First-principles data

formula, symmetry, case, theory, remark, result, measured
ordered Sn0.25Ge0.25Si0.5O2, "Cmm2, #35", "hydrogen at the oxygen position (next to 1 Ge, 1 Si and 1 Sn), 6.25% H", PBEsol0, doubtful, total spin magnetic moment of the cell 0.000 μB; maximum spin magnetic moment on a single atom 0.000 μB, -
ZrNbP, "Pnma, #62", "(001) surface, 16.5 Å film", WC, doubtful: it includes the strain energy of another functional's geometry, surface energy 2.34 J m⁻², -
ordered PbPtS1.5Se2.5, -, sheet, DFT (PBE), -, maximum zone-centre phonon frequency ω_max of the modelled cell 308.1 cm⁻¹, -
ZrS2, "P63mc, #186", "sheet, 2 layers", DFT-LDA, doubtful, ionisation energy 6.50 eV, "ZrS2 (P-3m1): ionisation energy 6.9 eV (single crystal, (001) face, photoemission threshold)"